Crystal	Symmetry	Method	Largest driving force per Ni atom to decompose in water at pH 0 from 1.23 to 1.8 V [eV]
NiPa2O6	P42/mnm	derived from a Pourbaix diagram (r2SCAN+U, with tabulated energies of ions and oxides)	1.93